Simulation summary

Within r²SCAN+rVV10, Ge3 S5 Se1 [Cm, #8] (+2% (001) biaxial strain) is found to have an a-axis lattice constant of 13.59 angstrom, a unit-cell edge length b of 3.515 angstrom, a length of lattice vector c of 8.326 angstrom, a calculated density of 4.034 g/cm3, an average nearest-neighbor distance of 2.396 angstrom and a minimum first-shell coordination distance d_min of Se of 2.509 angstrom.
Within DFT (r2SCAN), NaK2Cl3 [I4/mmm] is found to have an a-axis lattice constant of 4.337 angstrom, a length of lattice vector c of 18.14 angstrom, a calculated density of 2.020 g/cm3 and an average nearest-neighbor distance of 2.943 angstrom.
Mg1 N2 Zr1 [R-3m, #166] (-3% (0001) biaxial strain) was studied in DFT (r2SCAN), where its a-axis lattice constant equals 3.116 angstrom, its length of lattice vector c equals 15.54 angstrom, its calculated density equals 5.472 g/cm3, its average nearest-neighbor distance equals 2.205 angstrom, its minimum first-shell coordination distance d_min of Zr equals 2.193 angstrom and its first-shell Zr bond distance (max.) equals 2.193 angstrom.
Within DFT (r2SCAN), Cr1 Nb6 [C2/m, #12] (-0.5% uniaxial strain parallel to [100]) is found to have an a-axis lattice constant of 10.18 angstrom, a unit-cell edge length b of 3.241 angstrom, a length of lattice vector c of 7.352 angstrom, a calculated density of 8.461 g/cm3, an average nearest-neighbor distance of 2.725 angstrom and a minimum first-shell coordination distance d_min of Nb of 2.680 angstrom.
Al1 Ga2 Ni2 [P-3m1, #164] was studied in DFT (r2SCAN), where its a-axis lattice constant equals 4.014 angstrom, its length of lattice vector c equals 4.837 angstrom, its calculated density equals 6.982 g/cm3, its average nearest-neighbor distance equals 2.414 angstrom, its minimum first-shell coordination distance d_min of Ga equals 2.413 angstrom and its first-shell Ga bond distance (max.) equals 2.890 angstrom.
Ba1 Bi1 O6 Sb1 Sr1 [R3, #146] was studied in hybrid DFT (HSE06), where its a-axis lattice constant equals 6.034 angstrom, its length of lattice vector c equals 14.47 angstrom, its calculated density equals 7.117 g/cm3 and its average nearest-neighbor distance equals 2.148 angstrom.
Within DFT (r2SCAN), Mo1 Pt2 W1 [Pmm2, #25] is found to have an a-axis lattice constant of 2.733 angstrom, a unit-cell edge length b of 4.482 angstrom, a length of lattice vector c of 4.960 angstrom, a calculated density of 18.31 g/cm3, an average nearest-neighbor distance of 2.733 angstrom and a shortest interatomic distance involving W of 2.733 angstrom.
C3 Nb2 Ta4 [P31m, #157] was studied in DFT (r2SCAN), where its a-axis lattice constant equals 5.401 angstrom, its length of lattice vector c equals 4.954 angstrom, its calculated density equals 12.55 g/cm3 and its average nearest-neighbor distance equals 2.189 angstrom.
Within DFT (r2SCAN), Ca1 Ge1 Ir2 Si1 [I4mm, #107] is found to have an a-axis lattice constant of 4.120 angstrom, a length of lattice vector c of 10.17 angstrom, a calculated density of 10.10 g/cm3, an average nearest-neighbor distance of 2.546 angstrom, a minimum first-shell coordination distance d_min of Si of 2.366 angstrom and a first-shell Si bond distance (max.) of 2.554 angstrom.
Within hybrid DFT (HSE06), RbKTl2Cl4 [P2/m] is found to have an a-axis lattice constant of 7.980 angstrom, a unit-cell edge length b of 4.605 angstrom, a length of lattice vector c of 7.983 angstrom, a calculated density of 4.053 g/cm3, an average nearest-neighbor distance of 3.239 angstrom and an interaxial angle β in the conventional cell of 109.4 deg.
C1 Ge2 Pb1 Si2 [P3m1, #156] (+2% (11-20) biaxial strain) was studied in DFT (r2SCAN), where its a-axis lattice constant equals 3.914 angstrom, its length of lattice vector c equals 9.651 angstrom, its calculated density equals 5.534 g/cm3, its average nearest-neighbor distance equals 2.220 angstrom, its minimum first-shell coordination distance d_min of C equals 1.882 angstrom and its first-shell C bond distance (max.) equals 1.882 angstrom.
As measured, MgSiN2 (Pna21) has a density of 3140 kg/m³, or 3.14 g/cm³ (ceramic, 300 K). Within DFT (r2SCAN), chalcopyrite magnesium silicon nitride is found to have an a-axis lattice constant of 4.587 angstrom, a length of lattice vector c of 8.014 angstrom, a calculated density of 3.167 g/cm3, an average nearest-neighbor distance of 1.835 angstrom, a minimum first-shell coordination distance d_min of Si of 1.750 angstrom and a first-shell Si bond distance (max.) of 1.750 angstrom.
Al1 B2 Ga1 P4 [Amm2, #38] (-1% (001) biaxial strain) was studied in hybrid DFT (HSE06), where its a-axis lattice constant equals 3.448 angstrom, its unit-cell edge length b equals 6.890 angstrom, its length of lattice vector c equals 10.43 angstrom, its calculated density equals 3.247 g/cm3, its average nearest-neighbor distance equals 2.101 angstrom and its minimum first-shell coordination distance d_min of P equals 2.035 angstrom.
Within DFT-PBEsol, Ag1 C2 N2 Na1 [R-3m, #166] is found to have an a-axis lattice constant of 3.622 angstrom, a length of lattice vector c of 27.20 angstrom, a calculated density of 2.948 g/cm3, an average nearest-neighbor distance of 1.529 angstrom and an average distance d_avg from Na to the 6 nearest atoms of 2.493 angstrom.
In experiments on unstrained GeSb2Te4 (stable, layered, R-3m), the density is 6.467 g/cm³ (calculated from lattice parameters). Within rVV10, GeSb2Te4 (GST-124) [R3m, #160] (+2% uniaxial strain parallel to [11-20]) is found to have an a-axis lattice constant of 4.325 angstrom, a length of lattice vector c of 42.94 angstrom, a calculated density of 5.848 g/cm3, an average nearest-neighbor distance of 3.017 angstrom, a minimum first-shell coordination distance d_min of Te of 2.868 angstrom and a first-shell Te bond distance (max.) of 3.369 angstrom.
Experimentally, unstrained Ta2GaC (P63/mmc) has a = 3.104, c = 13.57 Å (cell quoted from ICSD 617926) and a density of 13.01 g/cm³ (X-ray diffraction). Within DFT (r2SCAN), Ta2GaC MAX phase (-1.2% (0001) biaxial strain) is found to have an a-axis lattice constant of 3.069 angstrom, a length of lattice vector c of 13.71 angstrom, a calculated density of 13.17 g/cm3, an average nearest-neighbor distance of 2.329 angstrom, a minimum first-shell coordination distance d_min of Ta of 2.170 angstrom and a first-shell Ta bond distance (max.) of 2.170 angstrom.
Al2 Ga2 N3 P1 [Cmm2, #35] was studied in DFT (r2SCAN), where its a-axis lattice constant equals 6.611 angstrom, its unit-cell edge length b equals 6.704 angstrom, its length of lattice vector c equals 4.683 angstrom, its calculated density equals 4.263 g/cm3, its average nearest-neighbor distance equals 1.994 angstrom and its minimum first-shell coordination distance d_min of P equals 2.194 angstrom.
Within DFT (r2SCAN), C4 Si2 Ta3 Ti3 [P3m1, #156] is found to have an a-axis lattice constant of 3.120 angstrom, a length of lattice vector c of 17.71 angstrom, a calculated density of 8.793 g/cm3 and an average nearest-neighbor distance of 2.238 angstrom.
Nb4 Rh1 [R-3m, #166] was studied in DFT (r2SCAN), where its a-axis lattice constant equals 4.608 angstrom, its length of lattice vector c equals 13.91 angstrom, its calculated density equals 9.242 g/cm3 and its average nearest-neighbor distance equals 2.765 angstrom.
In1 Ni1 Ti1 Zn1 [F-43m, #216] was studied in DFT (r2SCAN), where its a-axis lattice constant equals 6.217 angstrom, its calculated density equals 7.926 g/cm3 and its average nearest-neighbor distance equals 2.692 angstrom.
Experimentally, RbCuC2 (P4/mmm) has a = 4.465 Å (X-ray powder diffraction). β-RbCuC2 was studied in DFT (r2SCAN), where its a-axis lattice constant equals 4.503 angstrom, its length of lattice vector c equals 4.905 angstrom, its calculated density equals 2.889 g/cm3 and its average nearest-neighbor distance equals 1.892 angstrom.
CoCu5 [P2/m] was studied in DFT (r2SCAN), where its a-axis lattice constant equals 3.619 angstrom, its unit-cell edge length b equals 3.596 angstrom, its length of lattice vector c equals 5.608 angstrom, its calculated density equals 9.060 g/cm3, its average nearest-neighbor distance equals 2.521 angstrom and its average distance d_avg from Co to the 12 nearest atoms equals 2.535 angstrom.
B7P2Bi3Sb2 [R3m] was studied in DFT (r2SCAN), where its a-axis lattice constant equals 3.652 angstrom, its length of lattice vector c equals 62.75 angstrom, its calculated density equals 6.930 g/cm3, its average nearest-neighbor distance equals 2.159 angstrom, its minimum first-shell coordination distance d_min of Bi equals 2.281 angstrom and its first-shell Bi bond distance (max.) equals 2.393 angstrom.
Within DFT (r2SCAN), Al8PAs5Sb2 [R3m] is found to have an a-axis lattice constant of 4.083 angstrom, a length of lattice vector c of 80.21 angstrom, a calculated density of 3.721 g/cm3 and an average nearest-neighbor distance of 2.468 angstrom.